First-principles data

ScSCl in Pmmn / r2SCAN+rVV10, averaged at 300 K / mean hole mass 0.75 mₑ
Ga2Te5 in I4/m / hybrid DFT (HSE06) / calculated least direct gap 1.56 eV; vs expt.: Ga2Te5 (I4/m): smallest direct gap = 1.36 eV (film, optical absorption corrected for scattering)
silver selenate in Fddd / hybrid DFT (HSE06) / calculated least direct gap 2.54 eV / density 5.55 g/cm³ / energy above competing phases -67 meV/atom
Li2TmZn4 in P6_3/mmc / DFT (r2SCAN) / shear modulus 25 GPa / Young's modulus 63 GPa
LiTlHPO3 in C2, wavelength: 1064 / at 1064 nm, r2SCAN carried to HSE06's gap by Miller's rule / largest phase-matched effective d at 1064 nm 2.91 pm/V / phase-matched d²/n³ at 1064 nm 1.43 pm²/V² / powder's d at 1064 nm 2.21 pm/V / largest d for like polarisations at 1064 nm 3.17 pm/V
Ba2Sr2Ti3GeO12 in R-3m / DFT (r2SCAN) / shear modulus 104 GPa / Young's modulus 256 GPa
tetragonal lead titanium oxide / a fit to the RPA's screening (on r2SCAN's bands) / inverse range of the screening 1.37 Å⁻¹
NaLa2FeO6 in R-3 / r2SCAN+U / volume 12 Å³ per atom
CsScI4 in I41/a / r2SCAN+rVV10 / magnetic moment 0.0 μB per atom
ThPtAu in P-6m2 / DFT (r2SCAN) / volume 22 Å³ per atom
tetragonal barium peroxide in I4/mmm / DFT (r2SCAN) / magnetic moment 0.0 μB per atom
PtCu2Bi in F-43m / DFT (PBEsol) / density 13.51 g/cm³ / states at Fermi level 0.22 per eV per atom
SrZn5 in P6/mmm / DFT (r2SCAN) / phonon-limited resistivity at 300 K 15 μΩ cm
vanadium dioxyfluoride in P2_1 / hybrid DFT (HSE06) / calculated band gap 2.9 eV
matlockite-type BaIF in P4/nmm / r2SCAN+rVV10 / volume 28 Å³ per atom; vs expt.: volume = 28.74 Å³/atom (diffraction)
MgBeSi in P-6m2 / DFT (PBEsol) / volume 15 Å³ per atom